Computed values

r2SCAN gives O6SnSrZr2 in R3 (at p = 16 GPa) a volume of 12.7 Å³/atom.

r2SCAN predicts that La4OsRhFe2Si8 in Cm (+1% biaxial strain in the (001) plane) has a volume of 18.8 Å³/atom.

PBEsol gives YMnCuP2 in I-4m2 (remark: not the ground state) a volume of 14.3 Å³/atom.

BEEF-vdW predicts that PtTl2F6 in P-3m1 has a volume of 18.9 Å³/atom.

r2SCAN predicts that C6Ge7Sn3 in R3m has a volume of 16.2 Å³/atom.

PBEsol predicts that Au3Cu7 in C2/m (+2.4% uniaxial strain along [100]) has a volume of 13.2 Å³/atom.

SG4 predicts that LiHg2TlTe4 in I-42m has a volume of 33.9 Å³/atom.

PBEsol predicts that GaPt3Y4 in Pmm2 ((001) plane strained biaxially by -1%) has a volume of 21.6 Å³/atom.

PET-MAD-S 1.6 (machine-learned potential) gives CCa2 in Fm-3m a volume of 20.3 Å³/atom.

HSE06 gives IrRe3 in Pm-3m ((001) plane strained biaxially by +2%) a volume of 14.5 Å³/atom.

r2SCAN predicts that C2KO2Rb in Cmcm (-3% [010] uniaxial strain) has a volume of 17.1 Å³/atom.

r2SCAN predicts that Ni2In-type Mn2Sn in P63/mmc (NM calculation) has a volume of 13.9 Å³/atom. In experiments on Mn2Sn (P63/mmc), the volume is 15.48 Å³/atom (diffraction).

r2SCAN predicts that CY in Cmcm has a volume of 16.2 Å³/atom.

PBEsol gives chalcopyrite GeMgP2 ((001) plane strained biaxially by +1%) a volume of 22.0 Å³/atom.

LDA predicts that HfZr4Ag in P4/mmm has a volume of 20.5 Å³/atom.

r2SCAN predicts that Ag2NbO6Ta in R3 has a volume of 12.2 Å³/atom.